Simulation summary

- orthorhombic PdPtSi2 in Pmmm, with the lattice vectors of PtPdNi2: WC computed band gap Eg 0.00 eV
- Sc2Ge2Te5 in P-3m1: GW (G₀W₀@PBE) computed band gap Eg 1.03 eV
- Ba3SnNb2O9 in P4/mmm: PBEsol computed band gap Eg 0.00 eV
- orthorhombic BeBrCl in Pbam: HSE06@PBE computed band gap Eg 6.87 eV
- PF5 in P63/mmc: rev-vdW-DF2 computed band gap Eg 7.10 eV
- M'-type yttrium tantalate, at 10 GPa: MS2 computed band gap Eg 4.20 eV [experiment: YTaO4 (P2/c): optical gap 5.1 eV (at an unstated temperature, from absorption and luminescence, on a powder)]
- rhombohedral GeBiSbS4 in R3m, biaxially strained by +2% in the (0001) plane: LDA computed band gap Eg 0.30 eV
- monoclinic ZrHfBaCaO6 in Pm, uniaxial [100] strain of +2%: HSE06@PBE computed band gap Eg 5.43 eV
- hexagonal Al2SeS in P-6m2, P-6m2 atomic arrangement with 33% mixed pairs: HSE06@PBE computed band gap Eg 2.03 eV
- Bi2InGaO6 in P-6m2: SCAN computed band gap Eg 1.51 eV
- rhombohedral BiSbSTe2 in R3m: HSE06 computed band gap Eg 0.47 eV
- tetragonal MgSnS2 in P4mm, at 4 GPa: LDA computed band gap Eg 0.00 eV
- tetragonal Zr3HfO8 in P-4m2, +2% strain along [110], no Poisson relaxation: PBE computed band gap Eg 3.98 eV
- trigonal Al2InP3 in P3m1, with the lattice vectors of InAl2As3: HSE06 computed band gap Eg 2.08 eV
- Li2SiO3 in Cmc21, -2.4% biaxial strain in the (100) plane, other dimensions held: HSE06@PBE computed band gap Eg 7.59 eV
- cubic Fe4ScLa in F-43m, +3% strain along [001], no Poisson relaxation: PBEsol computed band gap Eg 0.00 eV